First-principles data

Task: estimate the PET-MAD-S 1.6 (machine-learned potential) result for CsHSe (#40).
Answer: modulus of rigidity (Hill average) 5.36 GPa, Young's modulus (Voigt–Reuss–Hill average) 13.63 GPa, Poisson's ratio from the Hill-averaged bulk and shear moduli 0.271, speed of sound (longitudinal, polycrystalline) 2.192 km s⁻¹, transverse acoustic velocity v$_T$ in polycrystalline form 1.228 km s⁻¹ and Debye temperature derived from elastic moduli 126.7 K

Q: What does DFT-LDA give for SnGeS$_4$ (#82) (+3% (100) biaxial strain) (remark: without LO-TO splitting)?
A: The highest Γ-point phonon frequency is 381 cm-1.

Q: What does M06-SX give for B2 IrAl (Pm-3m) (+2.25% biaxial strain in the (110) plane, other dimensions held)?
A: The calculated bandgap energy is 0.00 eV.

Task: estimate the GGA-PBEsol result for Zn$_3$Sc$_2$O$_6$ (#160).
Answer: harmonic average of the effective mass of holes over crystal directions 1.017 m₀, modulus of rigidity (Hill average) 51.54 GPa, Young's modulus (Voigt–Reuss–Hill average) 139.2 GPa, elastic stiffness constant C$_{11}$ 245.3 GPa and elastic stiffness constant C$_{12}$ 148.6 GPa

Task: estimate the DFT-LDA result for FeB-type TiSi (Pnma) (+1% biaxial strain in the (001) plane).
Answer: lowest ω$_{opt}$(Γ) (< 0 if imaginary) 173.4 cm-1

Q: What does HISS give for Ti$_6$Cd$_2$Cu (#69) (uniaxial strain ∥ [010]: +2.25%)?
A: The electronic DOS in a window of about ±0.2 eV centered on the Fermi energy is 0.327 states/eV per atom.

Task: estimate the PET-OMat-S (machine-learned potential) result for CaYAg$_2$Ge$_2$ (#164).
Answer: incompressibility 59 GPa

Task: estimate the PET-OMAD-S (machine-learned potential) result for In$_2$Se (#164).
Answer: lowest ω$_{opt}$(Γ) (< 0 if imaginary) 82.07 cm-1

Task: estimate the GGA-PBEsol result for PtNi3O6 (R3).
Answer: lowest ω$_{opt}$(Γ) (< 0 if imaginary) 178.6 cm-1

Task: estimate the r2SCAN meta-GGA result for MnPt$_8$ (#139).
Answer: ΔE$_f$ -0.25 eV per atom

Experiment gives unstrained InP (zinc blende, F-43m) a highest zone-centre phonon of 305 cm⁻¹ (single crystal, 300 K, Raman scattering).
Task: estimate the HSE06 hybrid DFT result for wurtzite InP (P63mc) (-2.4% uniaxial strain along [11-20]) (remark: without LO-TO splitting).
Answer: highest Γ-point phonon frequency 339 cm-1

Q: What does MS2 give for CdY$_2$Ag (#123)?
A: The volume per atom is 24.6 Å3/atom.

Q: What does SevenNet-l3i5 (machine-learned potential) give for Al$_2$PNbO$_8$ (#65)?
A: The lowest ω$_{opt}$(Γ) (< 0 if imaginary) is -76.21 cm-1.

Q: What does rVV10 give for TaNb$_2$S$_2$Se$_4$ (#156)?
A: The ΔE$_f$ is -0.88 eV per atom.

Task: estimate the PET-OMat-S (machine-learned potential) result for half-Heusler CuMgBi.
Answer: volume per atom 22.2 Å3/atom

Q: What does GGA-PBEsol give for BeAg₂TiS₄ (I4̄2m) (uniaxially strained by -1% along [100])?
A: The volume per atom is 19.5 Å3/atom.